According to r²SCAN+rVV10, NaLiHgGeSe<sub>4</sub> (I-4) has a pressure derivative of the average refractive index (dn/dP) of 15.87 10⁻³ per GPa, a maximum stress-optic constant C of 151 per TPa, a maximum acousto-optic figure of merit M<sub>2</sub> for longitudinal waves of 32.65 10⁻¹⁵ s³/kg and a Brillouin figure (n⁷p²/ρv)_max of 454.5 10⁻⁹ m² s/kg.

According to r²SCAN+U, beta'-samarium(III) molybdate (remark: 4f moments left out) has a net spin moment of 0.0 Bohr magnetons per atom.

At the r²SCANh level, Mg<sub>3</sub>ZnSi<sub>3</sub>As<sub>6</sub>Te (R3) shows a static dielectric constant ε<sub>0</sub> of 11.

At the r2SCAN meta-GGA level, tetragonal zircon bismuth vanadium tetraoxide (I4<sub>1</sub>/amd) (temperature: 300) shows a phonon thermal conductivity κ<sub>ph</sub> in the direction where it is highest, from the Boltzmann equation with r2SCAN at 300 K of 2.50 W/m-K, a r2SCAN-BTE orientationally averaged lattice thermal conductivity at 300 K in the isotopically pure limit of 1.86 W/m-K, a τ<sub>4ph</sub>⁻¹/τ<sub>tot</sub>⁻¹ for heat-carrying modes (r2SCAN-BTE, T = 300 K) of 19.8 %, a phonon mean-free-path at a normalised accumulated thermal conductivity of 0.5 at 300 K (Peierls–Boltzmann equation, r²SCAN) of 3.4 nm, a BTE-calculated LTC along the a axis at 300 K using r2SCAN of 1.53 W/m-K and a r2SCAN lattice thermal conductivity κ<sub>L</sub> in the b direction at 300 K from the phonon Boltzmann equation of 1.53 W/m-K. In experiments on BiVO4 (C2/c), the thermal conductivity is 1.74 W/(m K) (polycrystal, 96% dense, 295 K, laser flash diffusivity with DSC heat capacity).

According to r2SCAN meta-GGA, Mg<sub>3</sub>Pb<sub>2</sub> (R-3c) has a ρ of 6.08 g/cc, a cohesive energy of the solid of 2.22 eV per atom and a DOS at the Fermi level of 0.252 per eV per atom.

According to DD-r²SCANH with spin-orbit coupling, KAuH<sub>3</sub> (P4/mbm) has a bandgap difference (lowest direct − fundamental, DD-r2SCANH) of 0.04 eV.

At the r2SCAN meta-GGA level, Mg<sub>2</sub>InBi<sub>2</sub> (P-3m1) shows an incompressibility of 36 GPa.

At the r2SCAN meta-GGA level, Ta<sub>2</sub>MoO<sub>6</sub> (210) (P4<sub>2</sub>/mnm) (remark: may be polar) shows a γ<sub>surf</sub> of 1.5 J/m^2.

At the r2SCAN meta-GGA level, Ba<sub>2</sub>C<sub>12</sub>HF (P3m1) shows a modulus of rigidity of 72 GPa and an E of 177 GPa.

According to r²SCAN+U, K<sub>2</sub>FeO<sub>3</sub> (C2/c) has a modulus of rigidity of 24 GPa and an E of 63 GPa.

According to r2SCAN meta-GGA, Fe<sub>3</sub>Co<sub>2</sub>Ir<sub>3</sub> (R-3m) has an E<sub>form</sub> of -0.1 eV per atom.

At the r2SCAN meta-GGA level, TaNi<sub>2</sub>B<sub>2</sub> (114) (I4/mmm) shows a γ<sub>surf</sub> of 3.1 J/m^2.